Simulation summary

PBEsol gives IrZn3 (space group I4/mmm) a density of states within about 0.2 eV of the Fermi energy of 0.316 states/eV per atom, an average Fermi velocity of 6.622 10⁵ m/s, a direction-averaged ω_p of 5.343 eV, an ab-plane unscreened plasma frequency of 5.332 eV, a Drude plasma energy ħω_p along the c axis of 5.364 eV and a ⟨ρλ⟩ (orientational average) of 12.03 10⁻¹⁶ Ω m².
LDA gives PbSi3 (space group P-4m2) (on the lattice of SnSi3) a density of states within about 0.2 eV of the Fermi energy of 0.061 states/eV per atom.
PBEsol gives As3GaN4 (space group P3m1) a density of states within about 0.2 eV of the Fermi energy of 0.158 states/eV per atom.
DD-r2SCANH predicts that TiBaN2 (space group P4/nmm) (same cell size and shape as BaHfN2) has a computed lowest direct bandgap of 2.096 eV.
HSE06 gives ordered In0.4Ga0.4Al0.2Sb (space group R3m) a conduction-band effective mass of 0.03 m_e.
r2SCAN+SOC predicts that layered perovskite MnRb2F4 (remark: not the ground state) has a largest atomic spin magnetic moment of 4.616 μ_B and a maximum absolute local orbital moment of 0.000 μ_B.
PBEsol predicts that AlZn3Sc2 (space group Cm) has an incompressibility of 86 GPa.
OFR2 predicts that CsScS2 (space group P-3m1) has a conduction-band effective mass of 0.56 m_e.
HSEsol gives GaBNP (space group Pmc21) (-3.6% uniaxial strain along [100], other dimensions held) a computed energy band gap of 1.15 eV.
r²SCAN gives Au4Pt (space group I4/m) a lattice parameter along the a axis of 6.442 Å, a unit-cell parameter c of 4.098 Å, a crystal density of 19.20 g/cm3, a mean nearest-neighbour distance of 2.871 Å and an average distance between Pt and its 12 nearest neighbours of 2.882 Å.
PBEsol gives Ga2AlAs3 (space group C2221) (remark: doubtful) an average electronic part of the relative permittivity of 12.16, a κ_l,avg (300 K) of 26.94 W m-1 K-1, an average κ_L at 300 K (isotopically pure) of 27.23 W m-1 K-1 and a long-wavelength index of refraction (isotropic average) of 3.487.
r2SCAN+D3(BJ)-ATM predicts that SnBaF6 (space group R-3m) (remark: without LO-TO splitting) has a highest Γ-point phonon frequency of 589 cm-1.
r²SCAN gives fluorite-type Al2Pt (uniaxially strained by +1.2% along [111]) a volume of 17.2 Å3/atom. In experiments on unstrained Al2Pt (Fm-3m), the volume is 17.20 Å³/atom (diffraction).
r²SCAN predicts that InIrRuZr (space group I-4m2) has a density of states within about 0.4 eV of the Fermi energy of 0.206 states/eV per atom and a highest Γ-point phonon frequency of the simulation cell of 230.7 cm-1.
PBEsol predicts that LiYSSe (space group R3m) has a static ε_r of 17.8.
WC predicts that Mg4RhAu (space group P4/mmm) (on the lattice of Mg4RhCu) has a computed energy band gap of 0.00 eV.
PET-OMat-S (machine-learned potential) gives Co3V2 (space group I4/mmm) (remark: without LO-TO splitting) a highest Γ-point phonon frequency of 263 cm-1.
PBEsol predicts that La2Ni2GeAs (space group P-6m2) has an elastic stiffness constant C33 of 130.2 GPa, an elastic stiffness constant C44 of 46.02 GPa, a direction-averaged ω_p of 2.797 eV, an ab-plane unscreened plasma frequency of 3.339 eV, a Drude plasma energy ħω_p along the c axis of 1.081 eV and a ⟨ρλ⟩ (orientational average) of 23.10 10⁻¹⁶ Ω m².
r²SCAN predicts that PbTaTi2 (space group P4/mmm) has a volume of 18.7 Å3/atom.
PET-OMat-S (machine-learned potential) gives Ti2Cd (space group I4/mmm) (remark: without LO-TO splitting) a highest Γ-point phonon frequency of 276 cm-1.
LDA predicts that Cu2Al3 (space group P-3m1) has a density of states within about 0.4 eV of the Fermi energy of 0.249 states/eV per atom.
PBEsol predicts that Ca3GeO (space group Imma) has a highest Γ-point phonon frequency of the simulation cell of 380.8 cm-1.
mTASK gives CaMgRa2Se4 (space group P2/m) a conduction-band effective mass of 0.44 m_e.
optPBE-vdW predicts that theta-MnN (space group I4/mmm) has a net spin moment of 0.00 Bohr magnetons per atom.